Computed values

DFT-PBE gives B1 KF a V/N of 19.9 Å³/atom. In experiments on it, the volume is 19.11 Å³/atom (diffraction).
DFT-PBEsol gives L21 ScCu₂In a C44 of 79.80 GPa, a Hill-averaged Poisson ratio of 0.299, a polycrystalline longitudinal sound velocity of 4.879 km/s, an aggregate shear-wave velocity VS of 2.613 km/s and an elastic Debye temperature θD of 346.3 K.
DFT-PBEsol gives YGaN₂ in P3m1, no. 156 (ε_biax = -1% in the (0001) plane) a me* of 0.15 m0.
DFT-PBEsol gives NaCl in Fm-3m, no. 225 (at the lattice parameters of NaBr) a mean nearest-neighbour distance of 2.958 Å and a mean bond length between the Cl site and its 6 nearest neighbours of 2.958 Å.
DFT-r2SCAN gives Cu3Au-type TiPt₃ (remark: without LO-TO splitting) a highest optical phonon frequency at Γ of 171 cm^-1.
DFT-PBEsol predicts that Na₂HCl in P4/mmm, no. 123 has an aggregate shear-wave velocity VS of 3.020 km/s and an elastic Debye temperature θD of 371.2 K.
DFT-r2SCAN gives HfMoTi₂N₄ in P4mm, no. 99 a calculated density of 8.637 g/cm³, a mean nearest-neighbour distance of 2.105 Å, a unit cell dimension a of 3.074 Å, a lattice parameter c of 8.672 Å and a mean bond length between the Mo site and its 6 nearest neighbours of 2.190 Å.
DFT-PBEsol gives zinc-blende AlP in F-43m, no. 216 (ε_biax = -1% in the (001) plane) a V/N of 20.2 Å³/atom.
DFT-r2SCAN predicts that gamma-TiAl in P4/mmm, no. 123 has a near-Fermi-level density of states (DOS, window half-width ≈ 0.2 eV) of 0.780 states/eV per atom, an average vF of 4.153 10⁵ m/s, an orientationally averaged unscreened plasma frequency of 4.990 eV, a ħω_p,ab of 5.175 eV, an ωp ∥ c of 4.598 eV and a ρ0λ averaged over transport directions of 9.143 10⁻¹⁶ Ω m².
DFT-PBEsol predicts that Al₂GaN₃ in P-3m1, no. 164 has a lowest optical-branch frequency at the BZ center (negative for an imaginary mode) of 168.2 cm^-1, an average lattice thermal conductivity at room temperature of 19.73 W/mK, a lattice thermal conductivity perpendicular to the c axis at room temperature of 21.17 W/mK, a κph ∥ c at room temperature of 16.85 W/mK and an isotopically pure lattice thermal conductivity κ_pure at room temperature, averaged over x, y and z of 19.85 W/mK.
DFT-PBE predicts that CoAl in P213 has a V/N of 12.1 Å³/atom.
MACE-MPA-0 (machine-learned potential) gives NiCuSn in I4mm, no. 107 a ΔHf of -0.04 eV/atom.